Simulation summary

In experiments on unstrained Cu2As2O7 (C2/c), the volume is 12.40 Å³/atom (293 K, diffraction). At the PBE level, monoclinic Cu2As2O7 (space group C2) (+2% biaxial strain parallel to (100)) (remark: not the ground state) shows an atomic volume of 13.7 Å³ per atom.
At the PBEsol level, tetragonal NbHfSe4 (space group P-4m2) shows an atomic volume of 21.9 Å³ per atom.
At the PBE+U level, Ba3Fe2Ge4O14 (space group C2) shows an atomic volume of 14.8 Å³ per atom.
At the PBE level, monoclinic Si4CGe3 (space group Pm) (+1.2% axial strain in the [001] direction) shows an atomic volume of 19.1 Å³ per atom.
Measurements on CaF2 (Fm-3m) find a volume of 13.59 Å³/atom (diffraction). At the PBEsol level, cubic CaF2 (space group Fm-3m) shows an atomic volume of 13.3 Å³ per atom.
Experimentally, ZnO (P63mc) has a volume of 11.90 Å³/atom (298 K, diffraction). At the PET-OMat-S (machine-learned potential) level, zinc-blende ZnO shows an atomic volume of 12.4 Å³ per atom.
At the PBEsol level, monoclinic In6As5Sb (space group Cm) shows an atomic volume of 29.3 Å³ per atom.
Measurements on TiLi2F6 (P42/mnm) find a volume of 10.64 Å³/atom (diffraction). According to SevenNet-l3i5 (machine-learned potential), trirutile-type TiLi2F6 has an atomic volume of 11.2 Å³ per atom.
At the PET-OMat-S (machine-learned potential) level, tetragonal MoW2O9 (space group P4/mmm) (under 8 GPa pressure) shows an atomic volume of 13.7 Å³ per atom.
According to optB86b-vdW, tetragonal ScMgSe2I (space group I-4m2) has an atomic volume of 29.4 Å³ per atom.
According to CHGNet 0.3.0 (machine-learned potential), tetragonal Zr2CuLaO6 (space group P4/mmm) has an atomic volume of 14.2 Å³ per atom.
At the LDA level, HgZnS2 (space group P3m1) (at 2 GPa) shows an atomic volume of 21.0 Å³ per atom.
According to PBEsol, rhombohedral Co3RuGeSi3 (space group R3) (+0.75% biaxial strain parallel to (0001)) has an atomic volume of 11.6 Å³ per atom.
According to PBE, monoclinic Sn2Si3C5 (space group Cm) (+2.4% axial strain in the [010] direction) has an atomic volume of 12.8 Å³ per atom.
At the PBE level, cubic Co20Ti3C6 (space group Fm-3m) shows an atomic volume of 9.6 Å³ per atom.
As measured, unstrained NbYBa2O6 (Fm-3m) has a volume of 14.99 Å³/atom (diffraction). At the PBEsol level, cubic double perovskite NbYBa2O6 (+1% biaxial strain parallel to (111)) shows an atomic volume of 15.1 Å³ per atom.
At the PBE level, tetragonal Hf2ZnCaO6 (space group P4/mmm) shows an atomic volume of 13.5 Å³ per atom.
At the SevenNet-0 (machine-learned potential) level, HfCo2PdSi4 (space group Pm) shows an atomic volume of 13.9 Å³ per atom.
At the SevenNet-0 (machine-learned potential) level, trigonal Nb4CN3 (space group P-3m1) (+0.5% axial strain in the [0001] direction) shows an atomic volume of 11.4 Å³ per atom.
Experiment gives PdTi (Pm-3m) a volume of 16.08 Å³/atom (diffraction). At the AM05 level, B19 PdTi shows an atomic volume of 15.1 Å³ per atom.
According to rSCAN, tetragonal GeBiSbS4 (space group I-4m2) has an atomic volume of 23.7 Å³ per atom.
According to PET-OMat-S (machine-learned potential), monoclinic Al2B3N3P2 (space group Cm) has an atomic volume of 10.2 Å³ per atom.
In experiments on CeP (Fm-3m), the volume is 25.63 Å³/atom (diffraction). At the PBEsol level, CeP (space group Fm-3m) shows an atomic volume of 23.3 Å³ per atom.
At the SevenNet-0 (machine-learned potential) level, monoclinic AlScB2N4 (space group Pm) shows an atomic volume of 8.6 Å³ per atom.